Calculated properties

MgIrP (#14) | r²SCAN | elastic constant C11 204 GPa | elastic constant C12 67.7 GPa | elastic constant C13 89.7 GPa | elastic constant C22 172 GPa | elastic constant C23 101 GPa | elastic constant C33 201 GPa
Hf6GaAs2 (#189) | r²SCAN | electronic density of states N(E_F) with SO coupling 0.24 per eV per atom
Mg4Ag4Ga3 (#12) | r²SCAN | volume-normalized absorption cross section of a small nanosphere in water (400–700 nm) 8.9 μm²/μm³ | volume-normalized absorption cross section of a small nanosphere in water (700–1350 nm) 3.4 μm²/μm³
IrAgZn2 (P4/mmm) | r²SCAN | electron occupation of the 5d subshell per iridium atom 8.5 | E_F-referenced center of mass of the occupied Ir 5d partial DOS -2.61 eV | electron occupation of the 4d subshell per silver atom 9.9 | E_F-referenced center of mass of the occupied Ag 4d partial DOS -5.78 eV | electron occupation of the 3d subshell per zinc atom 10 | E_F-referenced center of mass of the occupied Zn 3d partial DOS -7.64 eV
ordered Ba0.5Sr0.5CeO3 (#11) | r²SCAN | EFG tensor eigenvalue V_zz for Ba -6.50 ×10²¹ V/m² | η_Q(Ba) 0.15 | unsigned quadrupole coupling constant (QCC) of Ba 37.1 MHz | highest Ba NQR frequency 18.6 MHz | EFG tensor eigenvalue V_zz for Sr -6.82 ×10²¹ V/m² | η_Q(Sr) 0.01
Sr2Ag2In (C2/c) | r²SCAN | incompressibility 40 GPa
SrRhAl5 (P4/mmm) | r²SCAN | real part of the dielectric constant at a wavelength of 633 nm -0.68 | imaginary permittivity ε″ at 633 nm 24
RaSrGdBiO6 (#15) | r²SCAN | magnetization M 0.0 μ_B/atom
Rb3Np3ZrSe8 (#166) | r²SCAN+rVV10 shifted to the HSE06 gap | refractive index in the long-wavelength limit 2.50 | optical dielectric constant 6.24 | refractive index n (λ = 589 nm) 2.17 | long-wavelength Δn 0.462 | birefringence Δn at 589 nm 0.151 | direct absorption onset at α = 1 μm⁻¹ 1.54 eV
NbMnCoRu (#216) | r²SCAN | density of states at the Fermi level 0.26 per eV per atom
BaPtGe (#62) | r²SCAN | volume per atom 27 Å³/atom; vs experiment: BaPtGe (P213): volume 25.59 Å³/atom (diffraction)
Sc2MgAg2 (#127) | r²SCAN (remark: metallic, and in good metals electrons carry most of the heat) | Pugh ratio (K/G) 3.53 | longitudinal elastic wave velocity (v_l) 4.44 km/s | transverse acoustic velocity 2.01 km/s | mean acoustic wave velocity 2.27 km/s | Debye temperature (Θ_D) 245 K | κ_L,min 0.62 W/m-K